Calculated properties

At the DFT (r2SCAN) level, 4H-zinc(II) sulfide (space group P6_3mc) (+0.8% isotropic strain within the (0001) plane) shows a computed VBM–CBM gap of 2.72 eV. Experimentally, unstrained ZnS (4H, P63mc) has a band gap of 3.85 eV.
At the GLLB-SC level, InGaAl2Se6 (space group Cm) (+1.2% biaxial strain in the (001) plane) shows a computed VBM–CBM gap of 2.50 eV.
At the DFT (PBEsol) level, Pb4S2SeTe (space group R3m) (-2% biaxial strain in the (0001) plane) shows a computed VBM–CBM gap of 0.24 eV.
At the DFT (PBE) level, HfZrSi3 (space group Cc) (-1.2% biaxial strain in the (001) plane) shows a computed VBM–CBM gap of 0.00 eV.
At the DFT (PBE) level, naquite (iron monosilicide) (-4.5% strain along [111], no Poisson relaxation) (remark: doubtful: the gap is so narrow that the bands may be crossed or inverted) shows a computed VBM–CBM gap of 0.09 eV. Measurements on unstrained FeSi (B20 (ε), P213) find a band gap of 0.05 eV.
At the DFT (PBE) level, V3WO8 (space group P1) (lattice parameters set to Hf3WO8 values) (remark: doubtful: the gap is so narrow that the bands may be crossed or inverted) shows a computed VBM–CBM gap of 0.10 eV.
At the PBE+SOC level, Cd3S2Se (space group P2/m) (-2.4% isotropic strain within the (001) plane) shows a computed VBM–CBM gap of 0.00 eV.
At the DFT (PBE) level, Pb2SnSe3 (space group P-3m1) (P = 3 GPa) shows a computed VBM–CBM gap of 0.00 eV. In experiments on Pb2SnSe3 (alloy, Fm-3m), the band gap is 0.1 eV (film, doped, 2 K, infrared Landau-level magneto-spectroscopy).
According to GW (G0W0 from PBE), TiSiO4 (space group Cmmm) (+2.4% uniaxial strain along [100], other dimensions held) has a computed VBM–CBM gap of 2.71 eV.
According to mBJ, BAlN2 (space group Pmn2_1) has a computed VBM–CBM gap of 5.60 eV.
According to DFT (LDA), Zr3Sc (space group Pm-3m) (under +1.12% shear between [110] and [001]) has a computed VBM–CBM gap of 0.00 eV.
At the DFT (PBEsol) level, ordered RuGe0.5Si0.5 (space group Pmn2_1) (-1% isotropic strain within the (001) plane) shows a computed VBM–CBM gap of 0.00 eV. Experimentally, unstrained RuGe0.5Si0.5 (alloy, P213) has a band gap of 0.2 eV (electrical transport).
According to DFT (r2SCAN), Li2HOI (space group Pnma) has a computed VBM–CBM gap of 4.89 eV.
At the hybrid DFT (HSE06) level, a 2D form of zirconium(IV) sulfide (ZrS2) shows a computed VBM–CBM gap of 2.02 eV.
According to DFT (PBE), WMoS2Se2 (space group P3m1) (P = 1 GPa) has a computed VBM–CBM gap of 0.66 eV. Measurements on WMoS2Se2 (alloy, P63/mmc) find an optical gap of 1.74 eV (nanostructure, UV-Vis absorbance).
At the DFT (LDA) level, PbCdI4 (space group R-3m) shows a computed VBM–CBM gap of 1.74 eV.
According to GFN1-xTB (tight binding), ordered Sn0.1Si0.4Ge0.5 (space group R3m) (-1.5% biaxial (10-10) strain at constant perpendicular cell length) has a computed VBM–CBM gap of 0.00 eV.
At the DFT (PBEsol) level, InAlO3 (space group R32) (-0.8% isotropic strain within the (11-20) plane) shows a computed VBM–CBM gap of 2.50 eV.
At the DFT (PBE) level, AuCu3-type ScGa3 shows a computed VBM–CBM gap of 0.00 eV. Experiment gives ScGa3 (Pm-3m) a band gap of 0 eV (a metal, no gap).
At the RPBE level, Mo6InS8 (space group R-3) (-1.5% isotropic strain within the (0001) plane) shows a computed VBM–CBM gap of 0.00 eV.
At the GW (G0W0 from PBE) level, SrBaZr2O6 (space group P4/mmm) shows a computed VBM–CBM gap of 4.62 eV.
According to DFT (r2SCAN), Pt2Mo-type VNi2 (-1% isotropic strain within the (100) plane) has a computed VBM–CBM gap of 0.00 eV.
At the DFT (PBEsol) level, Ti2HfMoC4 (space group C2/m) shows a computed VBM–CBM gap of 0.00 eV.
According to DFT (PBEsol), InAl2P2Sb (space group P3m1) (lattice parameters set to InAl2P2As values) has a computed VBM–CBM gap of 0.39 eV.